DFT results

According to HSE06 hybrid DFT, triclinic CsS3 (space group P-1) has a computed E_g^dir of 2.965 eV.
At the HSE06+D3(BJ) level, a free-standing 2D crystal of trigonal CoNbTe2 (space group P3m1) (2 layers) shows a computed E_g^dir of 0.209 eV.
At the HSE06 hybrid DFT level, the (100) surface of Pb4SnSSe4 (space group I4/m) (9.5 Å film) shows a computed E_g^dir of 1.384 eV.
At the r2SCAN meta-GGA level, the (110) face of monoclinic calcium pyrotantalate (Ca2Ta2O7) (space group C2/m) (5.4 Å film) shows a computed E_g^dir of 4.481 eV.
According to GW (G0W0@r2SCAN), the (11-20) face of rhombohedral potassium lanthanum sulfide (KLaS2) (space group R-3m) (8.5 Å film) has a computed E_g^dir of 4.872 eV.
According to HSEsol, the (010) surface of Sr2MgSb2 (space group Cmc21) (8.8 Å film) has a computed E_g^dir of 1.342 eV.
According to HSE06 hybrid DFT, the (100) face of orthorhombic GaIn2As3 (space group Cmc21) (12.3 Å film) has a computed E_g^dir of 1.421 eV.
At the HSE06 hybrid DFT level, the (010) face of orthorhombic Mg3S2Se (space group Immm) (7.9 Å film) shows a computed E_g^dir of 3.320 eV.
According to HSE06@PBE, orthorhombic KCNS (space group Pbcm) has a computed E_g^dir of 5.226 eV.
At the HSE06 hybrid DFT level, the (101) face of rutile tin dioxide (space group P42/mnm) (8.0 Å film) shows a computed E_g^dir of 2.280 eV. Experimentally, bulk SnO2 (P42/mnm) has a band gap of 3.6 eV (0 K).
According to HISS, the (010) face of orthorhombic AgLaSrSTe2 (space group Cmcm) (14.4 Å film) has a computed E_g^dir of 2.007 eV.
According to HISS, the (010) face of monoclinic SnLiBr3 (space group P21/m) (6.5 Å film) has a computed E_g^dir of 3.226 eV.
According to r2SCAN+D3(BJ)-ATM, the (110) surface of HfWO4 (space group I41md) (9.6 Å film) (remark: doubtful: the gap is so narrow that the bands may be crossed or inverted) has a computed E_g^dir of 0.095 eV.
According to N12, the (010) face of monoclinic AlCuSTe (space group Cc) (4.0 Å film) has a computed E_g^dir of 2.365 eV.
According to r2SCAN meta-GGA, a (11-20)-oriented slab of CdBaOS (about 8 Å thick (on the ordered crystal's own axes), with Sr for the outermost Ba) has a computed E_g^dir of 2.587 eV.
At the HSE06 hybrid DFT level, the (110) face of cubic CdMgRb2F6 (space group Fm-3m) (6.0 Å film) shows a computed E_g^dir of 5.347 eV.
According to HSE06+D3, orthorhombic GaSF (space group Pnnm) has a computed E_g^dir of 4.620 eV.
According to HSEsol, the (11-20) surface of CdHgSeTe (space group R3m) (6.7 Å film) has a computed E_g^dir of 1.604 eV.
According to HISS, the (010) face of monoclinic Cu2GeO3 (space group Cc) (10.6 Å film) has a computed E_g^dir of 2.383 eV.
At the HSE06 hybrid DFT level, BaIn2Te4 (space group I422) shows a computed E_g^dir of 1.968 eV.
At the HSE06 hybrid DFT level, the (010) face of monoclinic SnSrS2 (space group P21/m) (6.2 Å film) shows a computed E_g^dir of 1.248 eV.
According to HISS, the (11-20) face of rhombohedral Al3InBAs5 (space group R3m) (3.9 Å film) has a computed E_g^dir of 2.484 eV.
According to HSE06+D3, C3NH5Br (space group P-1) has a computed E_g^dir of 4.937 eV.
According to GW (G0W0@r2SCAN), PtSe2Br2 (space group C2/m) has a computed E_g^dir of 1.812 eV.
At the HSEsol level, the (100) face of orthorhombic CdCa2As2 (space group Cmc21) (8.6 Å film) shows a computed E_g^dir of 1.049 eV. When bulk CdCa2As2 (Cmc21) is measured, the band gap is 1.0 eV (UV/vis absorption).
According to HSE06 hybrid DFT, the (010) face of orthorhombic tellurium (Te) (space group P212121) (12.7 Å film) has a computed E_g^dir of 1.048 eV. Measurements on Te (P3121) find a band gap of 0.34 eV (at 10 K, by optical absorption, on a single crystal).
At the HSE06+D3 level, a free-standing 2D crystal of orthorhombic astatine (At) (space group Cmce) (4 layers) shows a computed E_g^dir of 1.657 eV.
At the HISS level, orthorhombic CuAsSe2 (space group Pna21) shows a computed E_g^dir of 0.935 eV.
At the r2SCAN+rVV10 level, a free-standing 2D crystal of orthorhombic GeSSe (space group Pmm2) (3 layers) (remark: doubtful: the gap is so narrow that the bands may be crossed or inverted) shows a computed E_g^dir of 0.172 eV.
According to r2SCAN meta-GGA, the (110) surface of YScIn2N4 (space group P4mm) (9.4 Å film) has a computed E_g^dir of 1.093 eV.
At the HISS level, tetragonal Al3B2As5 (space group I-4m2) shows a computed E_g^dir of 1.604 eV.
At the HSE06+D3 level, a free-standing 2D crystal of triclinic SiAsS (space group P-1) (1 layer) shows a computed E_g^dir of 3.092 eV and an orientationally averaged effective hole mass (harmonic average) of 1.595 mₑ.